First-principles data

rhombohedral V2GaC (vanadium gallium carbide) (space group R-3m); DFT-r2SCAN; ab-plane ρ × λ 12.08 10⁻¹⁶ Ω m²; ρλ along the c-axis 11.27 10⁻¹⁶ Ω m²; E − E(R3m) 62.85 meV per atom
CsRb2Br3 (space group P-3m1); N12; calculated band gap 4.33 eV
wurtzite GaP (space group P63mc), 2 GPa; RS-DDH; calculated band gap 2.15 eV; vs experimental value: GaP (P63mc): band gap = 2.19 eV (nanostructure, film, 10 K, photoluminescence excitation)
CsRbCaBr4 (space group I4mm); PET-MAD-S 1.6 (machine-learned potential); lowest zone-center optical phonon frequency (negative if imaginary) 14.27 cm⁻¹
tetragonal ordered Sn1.5Ge0.5C (space group I-4m2); DFT-r2SCAN (remark: doubtful: the cell and its end members may not have kept one structure); alloy formation enthalpy from the I-4m2 parent compounds Ge2C and Sn2C 15.26 meV per atom
Ca2Co4Si2GeSb (space group Amm2); DFT-r2SCAN; E_form -0.44 eV atom⁻¹
monoclinic ordered Sn0.2Ge0.4Si0.4 (space group Cm); HISS; calculated direct band gap 1.015 eV; harmonic average of the effective mass of holes over crystal directions 0.155 m₀
orthorhombic AgCu2PS4 (space group Pmn21); DFT-HSE06; cell parameter a 7.694 Å; b lattice parameter 6.323 Å; unit cell dimension c 6.213 Å; density ρ 4.331 g/cm³; mean NN distance 2.185 Å; mean interatomic distance between phosphorus and its 4 nearest neighbouring atoms 2.064 Å; vs experimental value: a = 7.632, b = 6.292, c = 6.176 Å (single crystal, 293 K, single-crystal X-ray diffraction, on the paper's own axes)